{"formula": "AuLaGe", "sg": "P6₃mc", "case": "+1.5% biaxial strain in the (0001) plane", "xc": "GGA-PBEsol", "volume per atom [Å^3/atom]": 23.2, "experiment": "unstrained AuLaGe (P63mc): volume = 23.45 Å³/atom (diffraction)"}
{"formula": "α-zirconium", "sg": "P6₃/mmc", "xc": "GGA-PBEsol", "volume per atom [Å^3/atom]": 22.5, "experiment": "volume = 23.28 Å³/atom (diffraction)"}
{"formula": "fcc metallic rhodium", "case": "at 20 GPa", "xc": "DFT-LDA", "volume per atom [Å^3/atom]": 12.5, "experiment": "Rh (Fm-3m) at ambient pressure: volume = 13.75 Å³/atom (diffraction)"}
{"formula": "Al₂CaGe₂", "sg": "P3̄m1", "xc": "r²SCAN", "volume per atom [Å^3/atom]": 21.5, "experiment": "volume = 21.68 Å³/atom (293 K, diffraction)"}
{"formula": "ZnMg₃O₄", "sg": "Pm3̄m", "case": "-3% biaxial strain in the (001) plane", "xc": "rigid-ion Morse (force field)", "volume per atom [Å^3/atom]": 9.1}
{"formula": "CuAu-ordered AlGaN₂", "case": "+1% biaxial strain in the (001) plane", "xc": "PBE+D3", "volume per atom [Å^3/atom]": 11.1}
{"formula": "InTe", "sg": "Fm-3m", "xc": "r²SCAN", "volume per atom [Å^3/atom]": 30.3, "experiment": "volume = 29.22 Å³/atom (diffraction)"}
{"formula": "hexaboron monoxide (B₆O)", "sg": "R3̄m", "xc": "GGA-PBEsol", "volume per atom [Å^3/atom]": 7.3, "experiment": "volume = 7.34 Å³/atom (diffraction)"}
{"formula": "caesium hexachlorogermanate (Cs₂GeCl₆)", "sg": "Fm3̄m", "xc": "r²SCAN", "volume per atom [Å^3/atom]": 30.6, "experiment": "volume = 29.56 Å³/atom (diffraction)"}
{"formula": "Mg₂SrAs₂", "sg": "P3̄m1", "xc": "PET-OMAD-S (machine-learned potential)", "volume per atom [Å^3/atom]": 24.6}
{"formula": "cubic zinc(II) sulfide", "case": "-1% biaxial strain in the (001) plane", "xc": "GGA-PBEsol", "volume per atom [Å^3/atom]": 19.0, "experiment": "unstrained ZnS (F-43m): volume = 19.84 Å³/atom (diffraction)"}
{"formula": "Ge₂SiC", "sg": "P4̄m2", "case": "-1.5% biaxial strain in the (001) plane", "xc": "PET-OMat-S (machine-learned potential)", "volume per atom [Å^3/atom]": 16.5}
{"formula": "α-elemental tin", "sg": "Fd3̄m", "case": "-0.8% uniaxial strain along [110]", "xc": "GGA-PBEsol", "volume per atom [Å^3/atom]": 34.7, "experiment": "unstrained Sn (Fd-3m): volume = 34.19 Å³/atom (diffraction)"}
{"formula": "zinc-blende CdTe", "sg": "F-43m", "xc": "GGA-PBE", "volume per atom [Å^3/atom]": 36.3, "experiment": "volume = 34.01 Å³/atom (diffraction)"}
{"formula": "carbon (C)", "sg": "Fd3̄m", "case": "at 4 GPa", "xc": "GGA-PBEsol", "volume per atom [Å^3/atom]": 5.6, "experiment": "C (Fd-3m) at ambient pressure: volume = 5.67 Å³/atom (diffraction)"}
{"formula": "ZnHg₂S₃", "sg": "P3m1", "xc": "r²SCAN", "volume per atom [Å^3/atom]": 23.8}
{"formula": "VMoHfC₂", "sg": "R3m", "xc": "r²SCAN", "volume per atom [Å^3/atom]": 12.0}
{"formula": "rock-salt calcium sulphide", "sg": "Fm3̄m", "xc": "GGA-PBE", "volume per atom [Å^3/atom]": 23.3, "experiment": "volume = 23.03 Å³/atom (diffraction)"}
{"formula": "CsCl-type RhIn", "sg": "Pm-3m", "xc": "LAK", "volume per atom [Å^3/atom]": 17.4, "experiment": "volume = 16.32 Å³/atom (diffraction)"}
{"formula": "dhcp elemental silver", "case": "-3% biaxial strain in the (0001) plane", "xc": "GGA-PBEsol", "volume per atom [Å^3/atom]": 16.0, "experiment": "unstrained Ag (P63/mmc): volume = 18.04 Å³/atom (diffraction)"}
{"formula": "In₂Li₃", "sg": "R3̄m", "xc": "GGA-PBE", "volume per atom [Å^3/atom]": 19.4, "experiment": "volume = 19.18 Å³/atom (diffraction)"}
{"formula": "rock-salt AgCl", "sg": "Fm-3m", "case": "at 2 GPa", "xc": "DFT-LDA", "volume per atom [Å^3/atom]": 18.7, "experiment": "AgCl (Fm-3m) at ambient pressure: volume = 21.33 Å³/atom (diffraction)"}
{"formula": "Li3Sb", "sg": "Fm-3m", "xc": "CHGNet 0.3.0 (machine-learned potential)", "volume per atom [Å^3/atom]": 17.7, "experiment": "volume = 17.64 Å³/atom (diffraction)"}
{"formula": "AlNaSi", "sg": "P4/nmm", "case": "at 4 GPa", "xc": "PET-OMAD-S (machine-learned potential)", "volume per atom [Å^3/atom]": 18.8, "experiment": "AlNaSi (P4/nmm) at ambient pressure: volume = 21.03 Å³/atom (diffraction)"}